Simulation summary

With MACE-MPA-0+D3(BJ) (machine-learned potential), we obtain for 2H-SnS2 (P-3m1) (+2.25% shear strain between [11-20] and [0001]) (remark: without LO-TO splitting) a highest zone-center phonon frequency of 320 cm⁻¹. As measured, unstrained SnS2 (P-3m1) has a highest zone-centre phonon of 339 cm⁻¹ (single crystal, room-temperature far-infrared reflectivity). Calculations on AsLi<sub>2</sub>MgO<sub>8</sub>PPb (P3, trigonal) with MACE-MPA-0 (machine-learned potential) (remark: without LO-TO splitting) yield a highest zone-center phonon frequency of 977 cm⁻¹. With DFT (PBE), we obtain for chalcopyrite AlLiTe<sub>2</sub> (using the LiGaTe<sub>2</sub> cell parameters) (remark: without LO-TO splitting) a highest zone-center phonon frequency of 329 cm⁻¹. With DFT (PBEsol), we obtain for hexagonal CW (P-6m2, hexagonal) (remark: without LO-TO splitting) a highest zone-center phonon frequency of 620 cm⁻¹.